[GGA-PBE] Sc3P2 (P4/m), -1.5% biaxial strain in the (001) plane: strain along the (001) plane normal = 1.139 %
[PET-OMAD-S+D3(BJ) (machine-learned potential)] lithium aluminium hydride (LiAlH₄) (#88), +1% uniaxial strain along [001]: volume per atom = 7.9 Å³ per atom; vs observed: unstrained LiAlH4 (P21/c): volume 11.47 Å³/atom (diffraction)
[MACE-MPA-0+D3(BJ) (machine-learned potential)] Ga₃ScO₆ (#155): compression modulus = 196 GPa
[r²SCAN] InAlO₃ (#155) (remark: doubtful: it includes the strain energy of another functional's geometry): formation energy from the elements = -2.51 eV atom⁻¹
[HSE03] La₂Mn₂O₇ (#227): maximum site-projected spin moment = 2.745 μ_B
[SevenNet-0 (machine-learned potential)] MgZr₂O₅ (#63): compression modulus = 137 GPa
[vdW-DF-cx] Sn₂Si₄C₅Ge (#6), +2.4% uniaxial strain along [100]: calculated band gap = 0.00 eV
[rev-vdW-DF2] B₂NP (#187): C44 = 8.98 GPa
[optB88-vdW] Co₂RhPt (#156), on the lattice of Ru2RhPt: average DOS within approximately ±0.2 eV of the Fermi level = 1.238 states/eV per atom, spin polarization around the Fermi energy = -36.12 %, maximum site-projected spin moment = 1.948 μ_B
[GGA-PBE] SnGeSeTe (R3m): Debye temperature ΘD from the average sound velocity = 205.1 K
[GGA-PBEsol] Pb₂HfGeSi₂N₈ (#8), on the lattice of Sn2HfGeSi2N8: mean distance to the closest neighbouring atom = 1.885 Å, avg. NN distance at the Pb site (6 neighbors) = 2.211 Å
[r²SCAN+D3(BJ)-ATM] Mo₄Se₄TeS₃ (#8), +3% uniaxial strain along [100]: harmonic mean of the directional hole effective masses = 1.081 m_e